DFT results

Calculations on the (100) surface of rutile SnO2 (space group P42/mnm) (4.8 Å film) with SevenNet-l3i5 (machine-learned potential) yield a surface energy σ of 1.08 J/m^2.

Calculations on a (1 0 0)-oriented BaGeLi<sub>2</sub>S<sub>4</sub> surface (space group #121) (16.7 Å film) with HSE06@PBE yield a CBM depth below vacuum of 3.59 eV.

With DFT (LDA), we obtain for Ga<sub>4</sub>In<sub>2</sub>PSb<sub>5</sub> (space group #6) an atomic volume of 28.2 A^3/atom.

With DFT (PBEsol), we obtain for the (110) surface of Ti2GaAl (space group Pmmm) (4.6 Å film) an average nearest-neighbor distance of 2.711 Å, a film thickness (nucleus to nucleus) of 2.472 Å and a closest atom–atom distance of 2.651 Å.

Calculations on a (1 1 0)-oriented LuN<sub>2</sub>Ti surface (space group #123) (8.9 Å film) with DFT (PBE) yield a N(E) within ~0.2 eV of E<sub>F</sub> of 0.232 states/eV per atom.

With r²SCAN+D4, we obtain for a (1 1 0)-oriented 3C-CSi surface (12.3 Å film, hydrogen-capped) an ionization potential of 5.29 eV.

Calculations on the (110) surface of AlN (space group Fm-3m) (8.6 Å film) with DFT (PBEsol) yield an average nearest-neighbor distance of 1.944 Å, a film thickness (nucleus to nucleus) of 7.078 Å and a closest atom–atom distance of 1.923 Å.

Calculations on a sheet of In2SeS (space group P3m1) (2 layers) with HSE06@PBE (remark: doubtful) yield an ionization potential of 6.07 eV.

With DFT (PBEsol), we obtain for BaBiClO<sub>2</sub> (space group #63) a computed bandgap energy of 3.22 eV. As measured, it has a band gap of 3.71 eV (powder, UV-vis diffuse reflectance).

Calculations on YRe2GeC (space group Cmcm) with MACE-MPA-0 (machine-learned potential) yield an atomic volume of 16.2 A^3/atom.

Calculations on a sheet of r-BN (space group R3m) (4 layers) with rVV10 yield an energy of cleavage of 0.47 J/m^2.

With DFT (PBEsol), we obtain for Co<sub>2</sub>FeMn (space group #99) (remark: doubtful) a net magnetic moment μ of 0.63 μB/atom.